First-principles data

We ran RS-DDH on cubic potassium tantalum oxide and found that its E_onset (α = 10 μm⁻¹) is 4.509 eV, its reflectivity R(λ = 589 nm) is 13.42 %, its index of refraction n for 589 nm light is 2.156, its imaginary refractive index (589 nm) is 0.000, its index of refraction n for 193 nm light is 2.277 and its imaginary refractive index (193 nm) is 1.103. Experiment gives it a refractive index of 2.24 (cubic, single crystal, at 623 nm).
When tetragonal calcium platinum rhodium silicide (Ca2PtRhSi2) in No. 115 (1 + 1 superlattice) is calculated with HSE12, the density of states within about 0.4 eV of the Fermi energy is 0.295 states/eV per atom.
We ran DFT-LDA on Mn2Fe4SnSi in P4/mmm (1 + 1 superlattice) and found that its density of states within about 0.4 eV of the Fermi energy is 0.982 states/eV per atom and its largest on-site spin moment is 2.677 μ_B.
We ran SCAN+rVV10 on CuAl2-type Ta2Ni in No. 140 and found that its density of states within about 0.4 eV of the Fermi energy is 0.844 states/eV per atom.
We ran DFT (PBEsol) on WCo in Pmma and found that its density of states within about 0.4 eV of the Fermi energy is 0.897 states/eV per atom.
When trigonal sodium silver cadmium sulfide (NaAgCdS2) in No. 156 is calculated with PET-OMAD-S (machine-learned potential), the bulk modulus B is 37 GPa.
We ran r2SCAN meta-GGA on orthorhombic yttrium silicide (YSi3) in No. 63 and found that its density of states within about 0.4 eV of the Fermi energy is 0.321 states/eV per atom.
We ran PET-OMat-S (machine-learned potential) on rhombohedral strontium bismuth bromide (Sr2BiBr) in No. 166 and found that its atomic volume is 38.9 A^3/atom.
We ran GW (G0W0@r2SCAN) on monoclinic K4ZnCdPbSn in No. 8 and found that its calculated energy band gap is 0.65 eV.
We ran HSE06 hybrid DFT on orthorhombic Mg2Zn2S2SeTe in No. 25 (1 + 1 superlattice) and found that its calculated energy band gap is 2.01 eV.
When rhombohedral Sc-Au-Ag-Cd compound Sc4AuAg2Cd in No. 166 is calculated with HSE06 hybrid DFT, the formation energy is -0.46 eV/atom.
When tetragonal Nb-Co-In compound Nb2Co2In in No. 127 is calculated with r2SCAN meta-GGA, the a-axis length is 7.026 angstrom, the c-axis lattice parameter is 3.070 angstrom, the D_calc is 9.169 g/cm^3, the mean nearest-neighbor separation is 2.579 angstrom and the average nearest-neighbor distance around In (CN = 14) is 2.963 angstrom.
When PrFeGe2 in Cmcm is calculated with r2SCAN meta-GGA (remark: doubtful), the atomic volume is 19.6 A^3/atom.
When tetragonal MgAl2Se2S2 in No. 81 (2 + 2 superlattice) is calculated with DFT (PBEsol), the atomic volume is 23.3 A^3/atom.
When orthorhombic Ir-Co compound IrCo3 in No. 44 is calculated with SevenNet-0 (machine-learned potential), the atomic volume is 11.6 A^3/atom.
When trigonal yttrium bismuth oxide (YBiO3) in No. 156 (1 + 1 superlattice) is calculated with RPA@r2SCAN, the formation energy is -2.53 eV/atom.
We ran DFT (PBEsol) on cubic Mg-Nb-Fe compound MgNbFe2 in No. 225 and found that its atomic volume is 13.2 A^3/atom.
We ran MACE-MPA-0 (machine-learned potential) on monoclinic Ga4AsPSb2 in No. 12 (1 + 1 superlattice) and found that its atomic volume is 20.9 A^3/atom.
We ran r2SCAN meta-GGA on orthorhombic Pt-Sn-Pb compound Pt10SnPb in No. 51 (2 + 2 superlattice) and found that its atomic volume is 16.2 A^3/atom.
When tetragonal SrNiRuSiGe in No. 115 (2 + 2 superlattice) is calculated with r2SCAN meta-GGA, the D_calc is 6.417 g/cm^3, the mean nearest-neighbor separation is 2.541 angstrom, the a-axis length is 4.057 angstrom, the c-axis lattice parameter is 10.95 angstrom, the average nearest-neighbor distance around Ge (CN = 4) is 2.402 angstrom and the average nearest-neighbor distance around Si (CN = 4) is 2.337 angstrom.
When monoclinic lanthanum silver oxide (LaAgO2) in No. 13 is calculated with HSE06 hybrid DFT, the formation energy is -2.29 eV/atom.
We ran PET-OMAD-S (machine-learned potential) on zinc-blende GeC in F-43m and found that its atomic volume is 11.9 A^3/atom.
When VRu2Zn in P4/mmm is calculated with AM05, the calculated energy band gap is 0.00 eV.
When orthorhombic cadmium mercury tin selenide (CdHgSn2Se2) in No. 49 (1 + 1 superlattice) is calculated with HSE06 hybrid DFT (remark: doubtful: it includes the strain energy of another functional's geometry), the formation energy is -0.22 eV/atom.
When rhombohedral zinc cadmium selenide (ZnCdSe2) in No. 160 (2 + 2 superlattice) is calculated with Stillinger-Weber (force field), the isotropic shear modulus μ (Hill approximation) is 29.99 GPa, the polycrystalline Young's modulus (Hill) is 77.16 GPa, the VRH Poisson's ratio is 0.286, the aggregate compressional wave velocity VP is 4.247 km/s, the shear sound speed (polycrystalline) is 2.323 km/s and the θD from the mean sound velocity is 263.5 K.
When tetragonal Ca2Pd4SnGeSi2 in No. 99 (2 + 2 superlattice) is calculated with AM05 (remark: doubtful: it includes the strain energy of another functional's geometry), the formation energy is -0.75 eV/atom.
We ran WC on tetragonal Ta-Ti-Co compound TaTiCo2 in No. 123 (1 + 1 superlattice) and found that its density of states within about 0.4 eV of the Fermi energy is 1.256 states/eV per atom, its DOS spin polarization near EF is 4.75 % and its largest on-site spin moment is 0.939 μ_B.
When orthorhombic SnSeS in No. 24 (1 + 1 superlattice) is calculated with mBJ, the calculated energy band gap is 2.54 eV. Experimentally, SnSeS (alloy, P-3m1) has a band gap of 1.59 eV (nanostructure, diffuse reflectance).
We ran HSE06 hybrid DFT on tetragonal lanthanum iron ruthenium germanide (La2FeRuGe2) in No. 115 (1 + 1 superlattice) and found that its formation energy is -0.46 eV/atom.
We ran r2SCAN meta-GGA on Mg2SeS in Pmc21 (1 + 1 superlattice) and found that its hole eff. mass (directional harmonic avg.) is 1.034 m₀.
When TaPt2 in Cmcm is calculated with vdW-DF3-opt2, the density of states within about 0.4 eV of the Fermi energy is 0.447 states/eV per atom.
We ran DFT (PBEsol) on Mn4Fe in I4/m and found that its net magnetic moment μ is 1.09 μ_B/atom.